[WC] HgTe (mercury telluride) in P4_2/mnm, no. 136: volume = 36.9 Å³ per atom [observed: HgTe (F-43m): volume = 33.70 Å³/atom (diffraction)]
[MACE-MPA-0+D3(BJ) (machine-learned potential)] thortveitite-type Ca2As2O7 in C2/m: volume = 14.6 Å³ per atom